Crystal  Symmetry  Case  Functional  Result  experimental value
In4TiGe3O14  P21/m  -  r2SCAN meta-GGA  energy of formation -2.02 eV per atom  -
Ba3Lu2O5Se  No. 123  -  r2SCAN meta-GGA  energy of formation -3.22 eV per atom  -
zinc arsenate  No. 147  -  r2SCAN meta-GGA  volume 12.9 Å³ per atom  Zn3(AsO4)2 (P21/c): volume 13.25 Å³/atom (diffraction)
indium antimonate(10-1) surface  No. 13  -  r²SCAN+rVV10  surface energy 1.58 J/m²  -
LuMoRu2  No. 225  -  r²SCAN+rVV10  energy of formation -0.10 eV per atom  -
Ba2CuO2I  No. 59  -  r2SCAN meta-GGA  energy of formation -2.13 eV per atom  -
Na3InCl6  No. 14  hydrogen interstitial (H_{i})  r²SCAN+rVV10, against HSE06's band edges  interstitial hydrogen's donor level below the conduction-band bottom 1.41 eV; defect's acceptor level, above the valence-band top 3.78 eV; defect's deepest level, from the nearer band edge 1.41 eV  -
22-µm-thick zinc-blende GaN drift layer with a doping concentration of 2×10¹⁵ cm⁻³  -  -  VASP (mBJ)  breakdown voltage 3060 V; electrons' drift velocity at breakdown 1.05 10⁷ cm/s  -
Ag3RhCl6  No. 14  -  r2SCAN meta-GGA  theoretical band gap 1.37 eV  -
chalcopyrite copper aluminum ditelluride  -  -  r2SCAN meta-GGA  energy of formation -0.42 eV per atom  -
Nb3Re  No. 225  -  r2SCAN meta-GGA  net moment 0.00 μB per atom  -
CsLi2(NH2)3  No. 63  -  r²SCAN+rVV10 (on a learned potential's structures, which DFT didn't relax again where its forces were small, with any size correction from that potential's own relaxations)  migration barrier for Li by vacancies in all three directions 0.90 eV  -
NaLaTe2  No. 166  -  r2SCAN meta-GGA  volume 34.9 Å³ per atom  -
Tm2AlSi2  Immm  -  r2SCAN meta-GGA  volume 19.4 Å³ per atom  volume 19.32 Å³/atom (diffraction)
AlOBr  Pca21  -  GW (G0W0 from r²SCAN)  theoretical band gap 6.17 eV  -
Cu3Br2Cl  C2/m  -  r²SCAN+rVV10  energy of formation -0.39 eV per atom  -
Ho2NiBi2  No. 115  -  r2SCAN meta-GGA  energy of formation -0.85 eV per atom  -
La2GdAcO6  No. 4  -  r2SCAN meta-GGA  density 7.43 g/cm³; energy above competing phases 56 meV/atom; cohesive energy 6.86 eV/atom  -
ZrPt6Sn  No. 225  -  r2SCAN meta-GGA  volume 16.3 Å³ per atom  -
KLaCu2Sb2  P-3m1  -  r2SCAN meta-GGA  volume 27.2 Å³ per atom  -
TlNbOBr4  No. 5  -  r²SCAN+rVV10  volume 27.0 Å³ per atom  -
10^20.5 cm⁻³ Al-doped 4H-SiC from growth at 2200 °C and anion share 1  -  -  VASP (PBEsol)  log10 of the holes per cm³ 20.50; supersaturation -0.202 eV  -
InP–GaP alloy (15% GaP) doped with Be to 10^18.3 cm⁻³, grown at 720 °C, anion share 0.75 and a hydrogen partial pressure of 10^−1 bar, with a post-growth anneal at 550 °C  -  -  VASP (PBEsol)  log10 of the holes per cm³ 18.21; acceptor level 0.0340 eV; log10 of the compensating charge per cm³ 14.6; supersaturation 0.135 eV  -
Tl impurity in Ir at 720 °C  -  -  DFT (PBEsol)  solute-vacancy binding energy 0.615 eV; solute's relaxation volume 6.06 Å³; attempt frequency 1.98 THz  -